Calculated properties

1. clinopyroxene magnesium metagermanate, uniaxial strain ε = +1.2% along [001]: DFT-LDA cell volume per atom 11 Å³/atom; vs lab value: unstrained MgGeO3 (C2/c): volume = 10.88 Å³/atom (293 K, diffraction)